Calculations on RbNiPF6 in P3 with HSE06 yield a formation energy from the elements of -2.41 eV/atom.
Calculations on FeO2 in P42nm (+1.6% uniaxial strain along [100]) with HSE06 yield a net magnetization of 0.00 Bohr magnetons per atom.
With r2SCAN, we obtain for Li4CuNBrCl in Imm2 (remark: doubtful) a hole conductivity effective mass (directional harmonic mean) of 1.119 m_e.
With r2SCAN, we obtain for NiRh4 in I4/m (at a pressure of 5 GPa) a DOS within ~0.2 eV of E_F of 1.417 states/eV per atom.
With PBEsol, we obtain for TiAl2MgO6 in R3 (remark: without LO-TO splitting) a highest Γ-point phonon frequency of 708 cm-1.
With MS2, we obtain for EuGe2-type BaSi2 (at a pressure of 6 GPa) a cell volume per atom of 23.0 Å^3/atom. As measured, BaSi2 (P-3m1) at ambient pressure has a volume of 25.20 Å³/atom (diffraction).
With vdW-DF3-opt1, we obtain for AuZnSr4 in P4/mmm a DOS within ~0.4 eV of E_F of 1.111 states/eV per atom.
With r²SCAN+rVV10, we obtain for CsCl-type InPd (ε_biax = -2% in the (111) plane) a cell volume per atom of 16.9 Å^3/atom.
Calculations on SnZrS3Se in Cm with rVV10 (remark: without LO-TO splitting) yield a highest Γ-point phonon frequency of 309 cm-1.
Calculations on L12-ordered Pd3Co with v2-sregTM yield a calculated E_gap of 0.00 eV.
Calculations on LiLuS2 in P-3m1 with r2SCAN yield an electron effective mass of 0.56 m_e.
With PBEsol0, we obtain for SiF4 in I-43m (at a pressure of 6 GPa) a calculated E_gap of 11.12 eV.
Calculations on Nb in Fddd (ε_biax = -0.75% in the (010) plane) with EAM (force field) yield an E(ε) − E(0) of 1.204 meV/atom and a ⟨σ_∥⟩ (tension positive) of -1.432 GPa.
With HSE06, we obtain for AlAgMg in Imma a cell volume per atom of 18.3 Å^3/atom.
With vdW-DF-cx, we obtain for L12 Pt3Ge in Pm-3m a DOS within ~0.2 eV of E_F of 0.384 states/eV per atom and an average electron speed at the Fermi level of 3.236 10⁵ m/s.
With HSE06, we obtain for Zn2Co2Ge in P-3m1 an incompressibility of 145 GPa.